| formula | symmetry | system | functional | remark | result | experiment |
|---|---|---|---|---|---|---|
| orthorhombic MnFeCo | Fmm2 | - | PBEsol | - | volume 10.7 Å³ per atom | - |
| monoclinic MgCu₅S₆ | Cm | Al on the Cu site (site 1 of 5), 20% Al-doped | PBE | - | lattice constant a 14.12 Å; lattice constant b 3.746 Å; lattice constant c 9.002 Å; mean distance from the doped site to its 4 nearest neighbours 2.301 Å; change in volume per atom 2.558 % | - |
| Au | - | (111) film, about 12 Å thick, with Ag for the outermost Au | PBEsol | - | work function 4.69 eV | - |
| zinc-blende ZnS (110) | - | thickness t = 9.6 Å | MS2 | - | electron affinity 3.59 eV | electron affinity 3.8 eV ((110) face, photoemission ionisation energy minus band gap) |
| epsilon-InSe | - | 2D sheet, N = 3 layers | rSCAN | - | ionization energy 5.80 eV | - |
| anatase HfO2 | I41/amd | (001) surface, 5.3 Å film | PW91 | - | ionization energy 5.91 eV | - |
| Li2PtF6 | P42/mnm | (001) surface, 13.7 Å film | rSCAN | doubtful: it includes the strain energy of another functional's geometry | surface energy 0.39 J/m² | - |
| monoclinic Ba₂LaTaO₆ (010) | C2/m | thickness t = 9.1 Å | PBEsol | - | electron affinity 2.89 eV | - |
| HfZrN | Pmn21 | (100) surface, 4.9 Å film | PBE | - | density of states within about 0.2 eV of the Fermi level 0.919 states/eV per atom | - |
| monoclinic Al₄P₃As | Cm | neutral missing P atom (site 3 of 3), 32-site supercell | HSE06 | - | computed widest gap near the Fermi level 1.518 eV; computed gap between filled and empty levels 0.000 eV | - |
| cubic Be₄TeO₇ | F4̄3m | Ga on the Be site, 1 of 16 replaced | PBE | - | computed widest gap near the Fermi level 1.682 eV; computed gap between filled and empty levels 0.000 eV | - |
| orthorhombic Ta₂NbN₃ (010) | Amm2 | thickness t = 4.4 Å | r²SCAN | - | density of states within about 0.2 eV of the Fermi level 0.888 states/eV per atom | - |